DFT results

With DFT (PBEsol), we obtain for fluorite CdF2 in Fm-3m a bulk elastic modulus of 108 GPa. In the lab, CdF2 (Fm-3m) shows a bulk modulus of 105.4 GPa (adiabatic).
With DFT (PBEsol), we obtain for wurtzite ZnSe a bulk elastic modulus of 65 GPa. Experiment gives ZnSe (zincblende, F-43m) a bulk modulus of 62 GPa (ultrasonic).
With DFT (PBEsol), we obtain for VMoC in I-4m2 a bulk elastic modulus of 231 GPa.
Calculations on CsCl-type SiOs with PET-MAD-S 1.6 (machine-learned potential) yield a bulk elastic modulus of 258 GPa.
Calculations on stishovite (SiO2) in P42/mnm (at 8 GPa) with DFT (PBEsol) yield a bulk elastic modulus of 332 GPa. Experimentally, SiO2 (stishovite, P42/mnm) at ambient pressure has a bulk modulus of 316 GPa.
Calculations on wurtzite CdSe in P63mc (at 2 GPa) with DFT (PBEsol) yield a bulk elastic modulus of 61 GPa. In the lab, CdSe (P63mc) at ambient pressure shows a bulk modulus of 53 GPa.
Calculations on AlCu2Li in Fm-3m (fixed LiAg2Al cell) with DFT-LDA yield a bulk elastic modulus of 35 GPa.
With DFT (PBEsol), we obtain for Mg4Ni3AgSb4 in P-43m a bulk elastic modulus of 85 GPa.
With DFT (PBEsol), we obtain for bcc Ba a bulk elastic modulus of 9 GPa. In experiments on it, the bulk modulus is 10 GPa.
Calculations on AlB2-type TiB2 (at 7.5 GPa) with DFT (PBEsol) yield a bulk elastic modulus of 294 GPa. Experimentally, TiB2 (P6/mmm) at ambient pressure has a bulk modulus of 251 GPa (298 K, adiabatic).
Calculations on MgGeO3 ilmenite (at 12 GPa) with DFT (PBEsol) yield a bulk elastic modulus of 231 GPa. As measured, MgGeO3 (ilmenite, R-3) at ambient pressure has a bulk modulus of 195 GPa (diamond-anvil powder XRD).
With DFT (PBEsol), we obtain for cubic BN a bulk elastic modulus of 386 GPa. Experimentally, it has a bulk modulus of 395 GPa (zinc blende, single crystal, 295 K, x-ray diffraction in diamond anvil cell).